wurtzite CdSe in P6_3mc, #186, +1% biaxial strain in the (10-10) plane
functional: DFT (PBEsol)
lowest optical phonon frequency at Γ (imaginary shown as negative): 33.90 cm-1

rhombohedral HgZnSSe in R3m, #160, -1.5% biaxial strain in the (0001) plane, other dimensions held
functional: DFT (r2SCAN)
remark: doubtful: the gap is so narrow that the bands may be crossed or inverted
calculated lowest direct bandgap: 0.136 eV

trigonal Ru-Ni compound Ru2Ni in P-3m1, #164, +0.8% biaxial strain in the (0001) plane
functional: DFT (r2SCAN)
e-ph resistivity at room temperature (I ∥ ab): 15.34 μΩ-cm
phonon-limited resistivity along the c axis at room temperature: 23.17 μΩ-cm
total EPC strength λ: 0.797
300 K electron mean free path: 3.055 nm

trigonal MgZn2P2 (magnesium zinc phosphide) in P-3m1, #164
functional: DFT (PBEsol)
single-crystal elastic constant C13: 36.38 GPa
single-crystal elastic constant C33: 141.8 GPa
single-crystal elastic constant C44: 31.25 GPa
VRH Poisson's ratio: 0.271
longitudinal wave velocity of the polycrystalline aggregate: 5.676 km s⁻¹
polycrystalline transverse sound velocity: 3.181 km s⁻¹

Mg3ZnSeTe3 in Cm, -0.75% biaxial strain in the (100) plane
functional: DFT (r2SCAN)
energy difference ΔE with respect to the unstrained lattice: 0.856 meV per atom
direction-averaged in-plane stress σip (positive for tension): -0.605 GPa

orthorhombic GaAl2P3 (gallium aluminum phosphide) in Imm2, #44, at 4 GPa
functional: DFT (r2SCAN)
lowest optical phonon frequency at Γ (imaginary shown as negative): 119.4 cm-1
average lattice thermal conductivity at room temperature: 50.52 W/m-K
Tr(κL)/3 at room temperature with zero isotopic mass variance: 51.84 W/m-K

trigonal Ga2NP in P3m1, #156, +2.4% biaxial strain in the (10-10) plane, other dimensions held
functional: OFR2
remark: doubtful: the average over energy may be far from the value at the Fermi level itself, and can even change the other way
average DOS within approximately ±0.2 eV of the Fermi level: 0.088 states/eV per atom

Mg2CdSe3 in Cc
functional: MACE-MPA-0+D3(BJ) (machine-learned potential)
E_form: -1.0 eV atom⁻¹

monoclinic Cs2Hg2Br2I3Cl in Pm, #6
functional: DFT (PBEsol)
volume: 43 Å³ per atom

tetragonal PtPdSi4 (platinum palladium silicide) in P4/mmm, #123
functional: DFT (r2SCAN)
volume: 16 Å³ per atom

alpha-Bi2SeO5
functional: r2SCAN+D3(BJ)
unit-cell parameter a: 11.36 angstrom
lattice parameter b: 16.27 angstrom
lattice constant c: 5.480 angstrom
density ρ: 7.567 g/cm³
average nearest-neighbor distance: 1.928 angstrom
observed: a = 11.425, b = 16.244, c = 5.487 Å (293 K, diffraction, on the paper's own axes)

TiTaAuC in R3m
functional: DFT (PBEsol)
incompressibility: 200 GPa

tetragonal HfAl2Si (hafnium aluminum silicide) in I4/mmm, #139
functional: DFT (r2SCAN)
ρλ perpendicular to the c-axis: 13.98 10⁻¹⁶ Ω m²
c-axis resistivity–mean free path product: 11.06 10⁻¹⁶ Ω m²

rhombohedral HgCd3S4 (mercury cadmium sulfide) in R3m, #160
functional: DFT (PBEsol)
volume: 25 Å³ per atom

tetragonal Ta2Se (tantalum selenide) in P4/nmm, #129
functional: r2SCAN+D3(BJ)
remark: without LO-TO splitting
highest-frequency Γ mode without LO–TO splitting: 219 cm-1

rhombohedral Cs2AuBr (cesium gold bromide) in R-3m, #166, on the lattice of Cs2AuCl
functional: B1WC
calculated lowest direct bandgap: 3.984 eV

Ga3GeCN3 in Pm, on the lattice of Ga3SiCN3
functional: DFT (r2SCAN)
average nearest-neighbor distance: 1.905 angstrom
mean distance d_avg of the 4 nearest atoms from the Ge site: 1.889 angstrom

tetragonal Rb2MnSnS4 (rubidium manganese tin sulfide) in I-42m, #121
functional: DFT (PBEsol)
volume: 26 Å³ per atom

Fr2MnCdBrCl5 in Cm
functional: DD-RSH-CAM
calculated bandgap: 6.5 eV

trigonal CaMg2P2 (calcium magnesium phosphide) in P-3m1, #164
functional: DFT (PBEsol)
total (electronic + ionic) dielectric constant: 15

hexagonal MnSe2 (manganese selenide) in P6_3/mmc, #194, on the lattice of VSe2
functional: BEEF-vdW
remark: without LO-TO splitting
highest-frequency Γ mode without LO–TO splitting: 274 cm-1

rhombohedral MgCdZnTe3 (magnesium cadmium zinc telluride) in R3m, #160
functional: TPSS
volume: 33 Å³ per atom

hexagonal Mg3PdAl3Ge2 (magnesium palladium aluminum germanide) in P-62m, #189
functional: hybrid DFT (HSE06)
calculated bandgap: 0.0 eV

B19 MoRh
functional: r2SCAN+D3(BJ)-ATM
volume: 14 Å³ per atom